Computed values

## Sc3AlGaN5 (#44)
GGA-PBE results
volume: 10.6 Å³ per atom

## MoCo2B4 (Immm), -2% uniaxial strain along [001]
LDA results
volume: 7.8 Å³ per atom
experiment: unstrained MoCo2B4 (Immm): volume = 8.34 Å³/atom (diffraction)

## Rb4PtPdF12 (#166)
GGA-PBE results
volume: 18.9 Å³ per atom

## W3TiS3Se5 (#156)
GFN1-xTB (tight binding) results
volume: 18.0 Å³ per atom

## SnZnO2 (R-3m)
r²SCAN results
volume: 12.5 Å³ per atom

## Sc2TaNbO8 (#3)
LDA results
volume: 11.2 Å³ per atom

## ZrWPBr (#25)
PET-OMAD-S (machine-learned potential) results
volume: 23.9 Å³ per atom

## Ni3In2 (#166)
PET-OMat-S (machine-learned potential) results
volume: 15.5 Å³ per atom

## Pb4Sn3S5Se2 (#160), ε_biax = -1% in the (0001) plane
PET-MAD-S 1.6 (machine-learned potential) results
volume: 26.5 Å³ per atom

## CSi3 (#156)
r²SCAN results
volume: 14.7 Å³ per atom

## Mg10ZnAs (#38)
GGA-PBEsol results
volume: 20.9 Å³ per atom

## InSc3O6 (#8), ε_biax = +2.4% in the (010) plane
PET-MAD-S 1.6 (machine-learned potential) results
volume: 12.7 Å³ per atom